- Ba2Sb2Te5 in P2_1/c, no spin: HSEsol volume per atom 35 Å^3/atom
- Sb2Te3 in Pnma, no spin: r2SCAN+rVV10 volume per atom 34 Å^3/atom [lab value: Sb2Te3 (R-3m): volume 31.97 Å³/atom (302 K, diffraction)]
- CaC2As2 in Pm: r²SCAN volume per atom 18 Å^3/atom
- TbSn3Bi5 in P3m1: r2SCAN+rVV10 volume per atom 35 Å^3/atom
- NbVO5 in P4/n: r²SCAN volume per atom 13 Å^3/atom
- LaBeSi2 in C2/m: r²SCAN volume per atom 19 Å^3/atom
- BiRhO3 in Pnma: r²SCAN volume per atom 12 Å^3/atom
- ZnCrRhO4 in Imma: r2SCAN+U volume per atom 11 Å^3/atom
- Ba3IrO5 in P4bm: r2SCAN+rVV10 volume per atom 18 Å^3/atom
- Mg3Ru2In5 in P4/mmm: r²SCAN volume per atom 22 Å^3/atom
- YScHfSe5 in C2/m: r2SCAN+rVV10 volume per atom 26 Å^3/atom
- TiGeO4 in Cmcm: r²SCAN volume per atom 12 Å^3/atom